Calculated properties

1. RhPdAs (space group P4/nmm), +1.6% strain applied along the [100] axis: r²SCAN atomic volume 15.6 Å³/atom
2. TiNi4Pt5 (space group P4/mmm): mBEEF (remark: doubtful) net magnetic moment μ 0.53 Bohr magnetons per atom
3. Cs2CdPbO4 (space group P1): MACE-MPA-0 (machine-learned potential) formation energy from the elements -1.21 eV/atom
4. BaLuCuS3 (space group Cmcm): MACE-MPA-0 (machine-learned potential) formation energy from the elements -1.70 eV/atom
5. Sn2Cd3S2Se3 (space group R3m): PBEsol near-Fermi-level density of states (DOS, window half-width ≈ 0.2 eV) 0.086 states/eV per atom
6. MnS (space group R-3m): LDA directionally averaged hole effective mass (harmonic mean) 0.241 mₑ, largest local magnetic moment (spin contribution) 4.363 μB; vs measured: MnS (α, Fm-3m): ordered moment 5 μB (for Mn, low temperature, neutron diffraction)
7. Cu2CdGeS2Te2 (space group Fmm2), -0.75% strain applied along the [001] axis: HSE06 computed Eg^dir 0.865 eV
8. Co3Cu3Sn2 (space group Pmmm): TM computed energy band gap 0.00 eV
9. C7H7BrO4 (space group P-1): SevenNet-0+D3(BJ) (machine-learned potential) min. optical phonon freq. at Γ (imag. as negative) 24.50 cm^-1
10. CrCu7 (space group Fm-3m): HSE06 atomic volume 12.6 Å³/atom
11. ordered ZnS0.2Te0.8 (space group Imm2): Stillinger-Weber (force field) min. optical phonon freq. at Γ (imag. as negative) 53.20 cm^-1
12. MoP2 (space group C2/m): r²SCAN shortest distance between molybdenum and a neighbouring atom 2.472 Å
13. YIrAl6 (space group P4/mmm): LDA atomic volume 18.1 Å³/atom
14. molybdenum trioxide (space group Cmcm), uniaxial strain ∥ [010]: +1%, transverse dimensions constant: HSE06 computed Eg^dir 1.922 eV; vs measured: MoO3 (orthorhombic alpha-MoO3, Pnma): smallest direct gap 3.2 eV (nanostructure, diffuse reflectance spectroscopy)
15. ordered ZnSe0.2Te0.8 (space group I-4): Stillinger-Weber (force field) min. optical phonon freq. at Γ (imag. as negative) 82.37 cm^-1
16. V3As2 (space group P4/m): BEEF-vdW computed energy band gap 0.00 eV